First-principles data

We ran HSE06 hybrid DFT on hexagonal FeGa2Si (P63/mmc) ((0001) in-plane biaxial strain of -1.2%) and found that its theoretical energy gap is 0.00 eV.

When cubic TiAgCu4 (F-43m) is calculated with HSE06 hybrid DFT, the Voigt-Reuss-Hill Poisson ratio ν_VRH is 0.293, the speed of sound (longitudinal, polycrystalline) is 5.095 km/s, the isotropic aggregate VS is 2.756 km/s and the ΘD (elastic) is 384.7 K.

We ran HSE06 hybrid DFT on tetragonal CaBiO2I (I4mm) (in the unit cell of PbBiO2I) and found that its theoretical smallest valence-to-conduction band gap at the same k-point is 2.869 eV and its median photon energy of the optical transitions is 7.250 eV.

We ran r2SCAN meta-GGA on monoclinic Tl2BaSn2Te4 (C2/m) and found that its lowest ω_opt(Γ) (< 0 if imaginary) is 18.73 1/cm.

When Na2TlCl3 (Immm) is calculated with DFT (PBEsol), the static relative permittivity is 15.0.

When hexagonal Ti4Ni3 (P6/mmm) is calculated with DFT (PBEsol), the cell volume per atom is 13.3 Å³/atom.

We ran HSE06 hybrid DFT on tetragonal ordered W0.5Mo0.5Si (P4mm) and found that its formation energy per atom is -0.34 eV atom⁻¹.

When tetragonal ordered Sn0.5Ge3.5C (I-4m2) is calculated with vdW-DF3-opt1, the theoretical energy gap is 0.00 eV.

When dolomite CaMgC2O6 (+1.5% [0001] uniaxial strain) is calculated with r2SCAN meta-GGA, the lattice parameter along the a axis is 4.801 Å, the c-axis length is 16.14 Å, the density is 2.851 g/cm^3, the avg. NN distance rNN is 1.479 Å, the minimum first-shell coordination distance d_min of O is 1.290 Å and the longest center-to-vertex distance in the O coordination polyhedron is 1.290 Å. As measured, unstrained CaMgC2O6 (dolomite, R-3) has a density of 2.872 g/cm³ (given as specific gravity). As measured, unstrained CaMgC2O6 (R-3) has a = 4.808, c = 16.022 Å (diffraction).

We ran HSE06 hybrid DFT on triclinic Sr2B2S5 (P1) and found that its theoretical energy gap is 3.72 eV.

When GePb2C2Sn (P3m1) is calculated with PET-OMat-S (machine-learned potential) (remark: without LO-TO splitting), the highest-frequency Γ mode without LO–TO splitting is 573 1/cm.

When orthorhombic InGaB2Sb4 (Amm2) is calculated with PET-MAD-S 1.6 (machine-learned potential), the lowest ω_opt(Γ) (< 0 if imaginary) is 47.89 1/cm.

When orthorhombic HfSn2GeO8 (Cmmm) is calculated with r2SCAN meta-GGA, the bulk modulus B0 is 220 GPa.

We ran DFT (PBEsol) on HfZrTiN3 (P-3m1) and found that its cell volume per atom is 10.9 Å³/atom.

We ran rMS-RPBEl on tetragonal LiZn2InO4 (I-42m) and found that its effective mass of electrons is 0.24 m_e.

When CsCu2BiCl6 (R-3) (-1% uniaxial strain along [0001]) is calculated with DFT (PBEsol), the theoretical energy gap is 2.06 eV.

When CuYGe (P63mc) is calculated with AM05, the cell volume per atom is 18.3 Å³/atom.

When monoclinic NiPt3Al (Cm) is calculated with DFT (PBEsol), the theoretical energy gap is 0.00 eV.

We ran DFT-LDA on monoclinic TiMoReS6 (Cm) (external pressure of 3 GPa) and found that its theoretical energy gap is 0.00 eV.

When cubic calcium hexafluoroplumbate (Fm-3m) is calculated with HISS (remark: doubtful: the k-points may have missed a band edge, or a crossing of bands), the theoretical energy gap is 7.10 eV.

We ran r2SCAN+SOC on orthorhombic Mg2PtAg (Cmmm) (remark: doubtful) and found that its N(E) within ~0.2 eV of EF is 0.290 states/eV per atom and its Fermi velocity averaged over the Fermi surface is 9.435 10⁵ m/s.

We ran HSE06 hybrid DFT on InAlGaAs2P (Cm) and found that its E_mix (ref. InAl2As2P and InGa2As2P, both P3m1) is 1.505 meV per atom.

When monoclinic Y4N2Br5Cl (Cm) is calculated with r2SCAN+D3(BJ)-ATM, the theoretical energy gap is 2.20 eV.

We ran HSE06 hybrid DFT on Hf2Mn3Fe (R-3m) (+1% uniaxial strain along [0001]) and found that its N(E) within ~0.2 eV of EF is 0.321 states/eV per atom, its near-EF spin polarization is 54.35 % and its largest single-site spin moment (m_max) is 3.834 Bohr magnetons.

When tetragonal Hg2OTe (I-42d) is calculated with HSE06 hybrid DFT (remark: without LO-TO splitting), the highest-frequency Γ mode without LO–TO splitting is 346 1/cm.

When CuBSSe (Cc) is calculated with r2SCAN meta-GGA, the bulk modulus B0 is 109 GPa.

We ran HSE06 hybrid DFT on monoclinic Sc6Ni2RuIr3 (C2/m) and found that its formation energy per atom is -0.94 eV atom⁻¹.

When monoclinic Ba4PdPt3Te4 (C2) is calculated with DFT (PBEsol), the N(E) within ~0.4 eV of EF is 0.181 states/eV per atom, the maximum zone-centre phonon frequency ω_max of the modelled cell is 172.8 1/cm and the E_mix (ref. BaPdTe and BaPtTe, both I41md) is 0.485 meV per atom.

When trigonal ordered Sn0.5Ge0.5 (P3m1) ((11-20) in-plane biaxial strain of +0.75%) is calculated with MACE-MPA-0+D3(BJ) (machine-learned potential) (remark: without LO-TO splitting), the highest-frequency Γ mode without LO–TO splitting is 218 1/cm.

When monoclinic ordered In0.2Al0.8Sb (Cm) is calculated with DFT (PBEsol), the formation energy per atom is -0.11 eV atom⁻¹.

When rhombohedral Zn4SSeTe2 (R3m) is calculated with Stillinger-Weber (force field), the bulk modulus B0 is 86 GPa.

When rutile tin dioxide ((100) in-plane biaxial strain of -0.75%) is calculated with r2SCAN meta-GGA, the theoretical smallest valence-to-conduction band gap at the same k-point is 1.823 eV. In experiments on unstrained SnO2 (P42/mnm), the band gap is 3.6 eV (300 K, optical).